We ran DFT (r2SCAN) on L10 CoPt (space group P4/mmm) and found that its density of states within about 0.4 eV of the Fermi level is 0.826 states/eV per atom, its spin polarisation near the Fermi level is -64.54 % and its largest spin moment on one atom is 2.170 μB. Experiment gives it an ordered moment of 1.7 μB (for Co, on a powder).
When Sr3Fe2SnO9 (space group P-3) is calculated with DFT (PBEsol), the density of states within about 0.4 eV of the Fermi level is 0.252 states/eV per atom, the spin polarisation near the Fermi level is -20.27 % and the largest spin moment on one atom is 2.855 μB.
When a neutral Ta-site vacancy (V(Ta)) in tetragonal Ti3TaRu4 (space group P4/mmm, #123) (cell size N_atoms = 32) is calculated with BLYP, the density of states within about 0.4 eV of the Fermi level is 0.334 states/eV per atom.
When a neutral La-site vacancy (V(La)) in tetragonal La2Rh4AgSb3 (space group P-4m2, #115) (cell size N_atoms = 30) is calculated with HISS, the density of states within about 0.4 eV of the Fermi level is 0.424 states/eV per atom.
When Pd at the Co position (Pd(Co)) (next to 6 Co, 1 Ga and 6 Ge) in rhombohedral Co4GaGe3 (space group R3, #146) (substitution level 1/16) is calculated with DFT (r2SCAN), the density of states within about 0.4 eV of the Fermi level is 0.412 states/eV per atom, the spin polarisation near the Fermi level is -19.36 %, the net spin moment of the cell is 9.133 μB and the largest spin moment on one atom is 0.896 μB.
We ran DFT (PBEsol) on a freestanding sheet of MgZnBi and found that its density of states within about 0.4 eV of the Fermi level is 0.230 states/eV per atom.
We ran DFT (r2SCAN) on monoclinic MnAu6CdAg (space group Cm, #8) and found that its density of states within about 0.4 eV of the Fermi level is 0.269 states/eV per atom, its spin polarisation near the Fermi level is -8.33 % and its largest spin moment on one atom is 4.220 μB.
We ran DFT (PBEsol) on tetragonal Nb6WRh (space group I4/mmm, #139) and found that its density of states within about 0.4 eV of the Fermi level is 0.788 states/eV per atom.
When Sr substituting for Ba in BaPt2In (space group P63/mmc) (1 in 8) is calculated with DFT (LDA) (remark: doubtful), the density of states within about 0.4 eV of the Fermi level is 0.408 states/eV per atom.
When trigonal Hf3ZrSe7Te (space group P3m1, #156) is calculated with HSE06+D3(BJ), the density of states within about 0.4 eV of the Fermi level is 0.119 states/eV per atom.
When a neutral Ag-on-La antisite (next to 3 Ag and 4 Pd) in La4PdAg3 (space group Pmm2) (32-atom cell) is calculated with HISS, the density of states within about 0.4 eV of the Fermi level is 0.729 states/eV per atom.
When a neutral Zn-site vacancy (V(Zn)) (site 2 of 3) in orthorhombic Sr5Zn6 (space group Cmmm, #65) (cell size N_atoms = 33) is calculated with MS1, the density of states within about 0.4 eV of the Fermi level is 0.815 states/eV per atom.
We ran WC on In substituting for Tl in Li2Tl (space group Cmcm) (1 in 12) and found that its density of states within about 0.4 eV of the Fermi level is 0.290 states/eV per atom.
We ran HSE12s on neutral antisite Ni on the B sublattice (Ni(B)) in trigonal LaNi3GaB (space group P-31m, #162) (cell size N_atoms = 36) and found that its density of states within about 0.4 eV of the Fermi level is 0.466 states/eV per atom.
We ran r²SCAN+SOC on a neutral Pd-on-Pt antisite in PtPdSi (space group Pnma) (24-atom cell) and found that its density of states within about 0.4 eV of the Fermi level is 0.183 states/eV per atom.
We ran hybrid DFT (HSE06) on Ta2Mo5C3N4 (space group P-6m2) and found that its density of states within about 0.4 eV of the Fermi level is 0.314 states/eV per atom, its shear modulus (Hill average) is 207.7 GPa, its Young's modulus (Hill average) is 524.9 GPa, its elastic constant C11 is 668.7 GPa, its elastic constant C12 is 197.1 GPa and its elastic constant C13 is 193.8 GPa.
When orthorhombic WSnS3Te (space group Imm2, #44) is calculated with WC, the density of states within about 0.4 eV of the Fermi level is 0.359 states/eV per atom.
We ran DFT (r2SCAN) on Zr at the Hf position (Zr(Hf)) in trigonal Hf6NO (space group P-31c, #163) (8.33% Zr doping) and found that its density of states within about 0.4 eV of the Fermi level is 0.490 states/eV per atom.
We ran DFT (PBEsol) on a neutral La-site vacancy (V(La)) (16-fold site) in monoclinic LaPtNi2 (space group C2/m, #12) (cell size N_atoms = 36) (remark: doubtful: it relaxed to a cell whose proportions differ from the given one's by over 8%) and found that its density of states within about 0.4 eV of the Fermi level is 0.873 states/eV per atom, its spin polarisation near the Fermi level is -11.62 %, its net spin moment of the cell is 3.096 μB and its largest spin moment on one atom is 0.214 μB.
We ran DFT (r2SCAN) on Ru at the Ir position (Ru(Ir)) in cubic V6IrNi (space group Pm-3, #200) (substitution level 1/4) and found that its density of states within about 0.4 eV of the Fermi level is 0.931 states/eV per atom.
When a neutral Rh-site vacancy (V(Rh)) in hexagonal La2RhSi3 (space group P6/mmm, #191) (cell size N_atoms = 24) is calculated with DFT (r2SCAN), the density of states within about 0.4 eV of the Fermi level is 0.448 states/eV per atom.
We ran mBEEF on Sb at the Te position (Sb(Te)) (site 3 of 3) in triclinic Pt5Se7Te3 (space group P1, #1) (substitution level 1/6) and found that its density of states within about 0.4 eV of the Fermi level is 0.231 states/eV per atom.
When Mg at the Na position (Mg(Na)) (site 1 of 2) in C14 Laves phase Na2Ba (substitution level 1/24) is calculated with hybrid DFT (HSE06), the density of states within about 0.4 eV of the Fermi level is 0.703 states/eV per atom.
When Ba at the Mg position (Ba(Mg)) (12-fold site) in anticotunnite Mg2Si (substitution level 1/16) is calculated with DFT (r2SCAN), the density of states within about 0.4 eV of the Fermi level is 0.246 states/eV per atom.